PBEsol gives CuGaAl [#69] ((001) plane strained biaxially by +3%) a volume of 15.2 A^3/atom. PBEsol gives CaBAs [#12] an electronic DOS in a window of about ±0.2 eV centered on the Fermi energy of 0.721 states/eV per atom. PBE predicts that HgZnSiTe4 [#82] (remark: doubtful) has a hole effective mass m_h* harmonically averaged over directions of 0.229 m0. HSE06@PBE gives a sheet of InGaSSe (+4.8% uniaxial strain in its plane, at right angles to a shortest lattice vector, other dimensions held) (remark: doubtful) an ionization energy of 6.60 eV. PBE+U predicts that LiCo2Al3O8 [#160] has an E_form of -2.57 eV/atom. SevenNet-l3i5 (machine-learned potential) predicts that Ge7Si5 [#156] (remark: without LO-TO splitting) has a top zone-centre optical mode of 418 cm⁻¹. PBEsol gives α-quartz silica a lowest zone-centre optic mode frequency (negative when imaginary) of 121.6 cm⁻¹, an ε_∞ (isotropic average) of 2.481, a direction-averaged n(0) of 1.575 and a linear birefringence (e-ray index minus o-ray index) of 0.010. Experimentally, it has an electronic permittivity of 2.4 (α-quartz), a refractive index of 1.55 (quartz, rounded) and a size of the birefringence of 0.009 (quartz, approximate value). WC gives tetragonal tungsten trioxide [#130] a theoretical band gap E_g of 0.92 eV. In the lab, WO3 (P21/c) shows a band gap of 2.8 eV (n-type). PBEsol predicts that C4Si [#166] has an isotropic shear modulus μ (Hill approximation) of 271.2 GPa, an E_Hill of 625.7 GPa, an elastic tensor component C11 of 652.7 GPa, an elastic tensor component C12 of 112.6 GPa and an elastic tensor component C13 of 89.55 GPa. PBE+U predicts that EuAg4Cd8 [#139] has a net magnetization of 0.56 μ_B/atom. PBEsol gives InGa2AlO6 [Cm] (+3% uniaxial strain along [010]) a lattice constant a of 12.25 angstrom, a b-axis length of 3.188 angstrom, a c-axis lattice parameter of 5.907 angstrom, a mass density of 5.584 g/cm³, an average nearest-neighbor distance ⟨d_NN⟩ of 1.881 angstrom and a shortest O nearest-neighbour distance of 1.830 angstrom. r2SCAN+D3(BJ) gives In6P5As [C222] (+1.2% biaxial strain in the (001) plane) a theoretical band gap E_g of 0.73 eV. GFN1-xTB (tight binding) predicts that 2H-WSSe ((0001) plane strained biaxially by +2%) (remark: doubtful: it relaxed to a cell whose proportions differ from the given one's by over 8%) has an E_strained − E_unstrained of 9.427 meV/atom and an average in-plane stress (σ_xx + σ_yy)/2 (tensile > 0) of 4.095 GPa. LAK gives Mg2ZrGeO6 [#146] a conduction-band effective mass of 0.60 m0. LDA predicts that Ga7P2As5 [#160] has a conduction-band effective mass of 0.04 m0. PBEsol gives ScGaAl2N4 [P-42m] a lowest zone-centre optic mode frequency (negative when imaginary) of 206.7 cm⁻¹, an ε_∞ (isotropic average) of 5.705, a direction-averaged n(0) of 2.389 and a linear birefringence (e-ray index minus o-ray index) of 0.015. rev-vdW-DF2 predicts that 3R-molybdenum ditelluride has a mass density of 7.551 g/cm³, an average nearest-neighbor distance ⟨d_NN⟩ of 2.739 angstrom, a lattice constant a of 3.556 angstrom, a c-axis lattice parameter of 21.16 angstrom and an avg. NN distance at the Te site (3 neighbors) of 2.739 angstrom. Experimentally, MoTe2 (P63/mmc) has a density of 7.7 g/cm³. PBEsol gives rock-salt titanium nitride (under uniaxial strain of -3% in the [001] direction) (remark: without LO-TO splitting) a top zone-centre optical mode of 631 cm⁻¹. PBEsol gives Cu2Sb-type manganese aluminum germanide [#129] (under uniaxial strain of -3% in the [001] direction) a volume of 14.2 A^3/atom. When unstrained MnAlGe (P4/nmm) is measured, the volume is 15.15 Å³/atom (diffraction). MACE-MPA-0 (machine-learned potential) gives ordered Hg0.5Zn0.5S [#156] an elastic tensor component C44 of 18.43 GPa. LDA predicts that MnZnSe2 [C2/m] (-1% biaxial strain in the (001) plane) has a net magnetization of 0.00 μ_B/atom. PBE+U predicts that orthorhombic lanthanum chromite (AFM, alternating (010) planes) has a theoretical minimum vertical band gap of 2.124 eV. Measurements on LaCrO3 (orthorhombic, Pnma) find an optical gap of 3.4 eV (optical measurement). PET-OMat-S (machine-learned potential) gives GeSb2S2Te2 [#44] an E_form of -0.06 eV/atom. PBE+D3(BJ) gives molybdenum sulfide selenide (MoSeS) [#164] ((0001) plane strained biaxially by +3.6%) an E_strained − E_unstrained of 34.00 meV/atom and an average in-plane stress (σ_xx + σ_yy)/2 (tensile > 0) of 7.894 GPa. LDA predicts that Pb3CGe2 [#156] has an elastic tensor component C33 of 115.3 GPa and an elastic tensor component C44 of 27.57 GPa. PBE0@PBE predicts that ZB indium phosphide ((001) plane strained biaxially by +2%) has a theoretical band gap E_g of 1.77 eV. Experimentally, unstrained InP (F-43m) has a band gap of 1.3 eV (300 K). PBE predicts that Ir2Pd [#139] (under uniaxial strain of -1.5% in the [001] direction) has a mean ε_trans of 0.489 %. PET-OMat-S (machine-learned potential) gives Hf3Nb3SnSb [R3] (remark: without LO-TO splitting) a top zone-centre optical mode of 217 cm⁻¹. PBE0 predicts that Ba2TiSnO6 [#123] has a theoretical minimum vertical band gap of 4.199 eV. MACE-MPA-0 (machine-learned potential) predicts that rock-salt germanium selenide [#225] (under an applied pressure of 4.5 GPa) has a volume of 21.3 A^3/atom. As measured, GeSe (Pnma) at ambient pressure has a volume of 22.91 Å³/atom (diffraction). PBEsol gives MgNiCo4O8 [#216] a largest local spin magnetic moment μ_spin of 1.185 μ_B. PET-OMAD-S (machine-learned potential) predicts that defect chalcopyrite zinc thiogallate (under uniaxial strain of +1% in the [100] direction) has a volume of 20.5 A^3/atom.